| formula | space group | method | mean atomic volume [A^3/atom] | experiment |
|---|---|---|---|---|
| monoclinic Ta3Nb3AsP5 | Cm | DFT (r2SCAN) | 16.1 | - |
| tetragonal ordered Ni3Ge0.5Si0.5 | P4/mmm | DFT-PBE | 11.1 | - |
| L10 FePt | - | MEAM (force field) | 13.3 | volume 13.80 Å³/atom (diffraction) |
| diamond-cubic Ge | Fd-3m | revTPSS | 23.2 | volume 22.63 Å³/atom (298 K, diffraction) |